Simulation summary

Within r2SCAN+U, orthorhombic V2HfO7 (Pmmn, #59) is found to have a calculated energy band gap of 2.8 eV.
Within r2SCANh, triclinic RhCu8La7O16 (P-1, #2) is found to have a calculated energy band gap of 2.5 eV.
hexagonal InNi4Ho (P63mc, #186) was studied in r²SCAN (remark: 4f levels left out), where its calculated energy band gap equals 0.0 eV.
monoclinic BiLaOS2 was studied in HSE, where its calculated energy band gap equals 1.3 eV. In experiments on BiLaOS2 (layered BiS2-type, P4/nmm), the band gap is 1.1 eV (ceramic, 300 K, ultraviolet photoemission).
Within HSE, rhombohedral GaSr3Te4 (R-3m, #166) is found to have a calculated energy band gap of 1.8 eV.
Within r²SCAN, hexagonal Pt4Tc (P63/mmc, #194) (nonmagnetic calculation) is found to have a calculated energy band gap of 0.0 eV.
BaMn(BO3)2 (R-3) was studied in HSE, where its calculated energy band gap equals 3.5 eV.
Within r²SCAN, MnIr3 (Pm-3m) is found to have a calculated energy band gap of 0.0 eV.
Within HSE, monoclinic Ti2ZrPb3O12 (P2/c, #13) is found to have a calculated energy band gap of 1.9 eV.
Within r²SCAN, beta-NiMn is found to have a calculated energy band gap of 0.0 eV. As measured, NiMn (L1_0, P4/mmm) has a band gap of 0 eV (a metal, no gap).
Within HSE, monoclinic SnZnCu2Te2Se2 (C2, #5) is found to have a calculated energy band gap of 0.6 eV.
tetragonal PtZr2La (P42/nbc, #133) was studied in r²SCAN, where its calculated energy band gap equals 0.0 eV.
Within HSE, orthorhombic PbB2O4 (Pccn, #56) is found to have a calculated energy band gap of 4.7 eV.
Within r²SCAN, tetragonal BaTiO4 (P4bm, #100) is found to have a calculated energy band gap of 3.0 eV.
Within DD-r2SCANH with spin-orbit coupling, trigonal Be3TeSe2 (P3m1, #156) is found to have a calculated energy band gap of 2.6 eV.
orthorhombic Al2SrTe4 (Fddd, #70) was studied in HSE, where its calculated energy band gap equals 2.5 eV.
Within HSE, orthorhombic ordered Sc0.25Ga0.75N (Cmc21, #36) is found to have a calculated energy band gap of 3.6 eV.
Within HSE, H6Si2C2O3 (C2) is found to have a calculated energy band gap of 7.2 eV.
Within HSE, orthorhombic Zn2HgTe3 (Imm2, #44) is found to have a calculated energy band gap of 1.4 eV.
Within HSE, orthorhombic NbOF3 (Imm2, #44) is found to have a calculated energy band gap of 5.2 eV.
orthorhombic ScTe2 (Immm, #71) was studied in HSE, where its calculated energy band gap equals 0.0 eV.
Within r2SCAN+U+rVV10, beta-NiO2H2 is found to have a calculated energy band gap of 3.7 eV. As measured, it has a band gap of 3.5 eV (powder, UV-Vis diffuse reflectance edge).
monoclinic Bi8La6O21 (C2/m, #12) was studied in HSE, where its calculated energy band gap equals 3.5 eV.
Within r2SCANh, orthorhombic PtAgO3 (Cmcm, #63) is found to have a calculated energy band gap of 0.0 eV.
Within HSE, rhombohedral La3AsSe3 (R3c, #161) is found to have a calculated energy band gap of 1.4 eV.
double perovskite TaInSr2O6 was studied in DD-r2SCANH with spin-orbit coupling, where its calculated energy band gap equals 6.9 eV. Experimentally, TaInSr2O6 (P21/c) has a band gap of 3.84 eV (powder, diffuse reflectance).
Within HSE, tetragonal Ac2Se3 (I-42d, #122) is found to have a calculated energy band gap of 2.7 eV.
Within HSE, tetragonal Zn2PCl (I-42d, #122) is found to have a calculated energy band gap of 2.9 eV.
rhombohedral BiLa3Te3 (R3c, #161) was studied in r2SCAN+rVV10, where its calculated energy band gap equals 0.7 eV.
Within r2SCAN+rVV10, orthorhombic Bi4Sn4AlTi15Cs (Amm2, #38) is found to have a calculated energy band gap of 0.0 eV.
Within HSE, tetragonal Ba20O21 (I4/m, #87) is found to have a calculated energy band gap of 3.3 eV.
orthorhombic MgYLa2O5Cl (Pcca, #54) was studied in HSE, where its calculated energy band gap equals 4.8 eV.